Sc₂Si (Pnma, no. 62)
functional: r2SCAN meta-GGA
atomic volume: 19.6 Å3/atom

Cr₂GeSb₄O₁₃ (Cc, no. 9)
functional: r2SCAN+U
site magnetic moment (max.): 2.33 μB
μ_0M: 0.13 T
magnitude of the spin polarization at the Fermi level: 86 %
E(lowest non-FM order) − E(FM): -8.2 meV per magnetic atom

Al₂CuLiSe₄ (P222₁, no. 17)
functional: r2SCAN+rVV10
calculated band-gap energy: 2.09 eV

(112̄)-oriented AlMnSm₂O₆ surface (P2₁/c, no. 14), on: anion
functional: r2SCAN+U
H adsorption energy at an anion site: -0.68 eV

(101)-oriented Bi₂CuAc surface (I4/mmm, no. 139)
functional: r2SCAN+rVV10
surface formation energy: 0.85 J/m²

AlB2-type CrB₂ (P6/mmm, no. 191)
functional: DFT (PBEsol)
calculated band-gap energy: 0.00 eV
observed: band gap 0 eV (a metal, no gap)

Fe₂Ba₂GeO₇ (Cc, no. 9)
functional: r2SCAN+U
net spin moment: 0.00 Bohr magnetons per atom

NaLiIn2Te4 (R-3m)
functional: r2SCAN+rVV10
formation enthalpy: -0.68 eV per atom

CO₂ (Cmce, no. 64)
functional: r2SCAN+rVV10
atomic volume: 13.5 Å3/atom
observed: CO2 (Pa-3): volume 14.82 Å³/atom (150 K, diffraction)

CaNaSb (Pnma, no. 62)
functional: r2SCAN+rVV10
formation enthalpy: -0.96 eV per atom

(011)-oriented MnThB₂ surface (Pnma, no. 62)
functional: r2SCAN meta-GGA
surface formation energy: 1.74 J/m²

CuLaOTe (P4/nmm, no. 129)
functional: r2SCAN meta-GGA
formation enthalpy: -2.08 eV per atom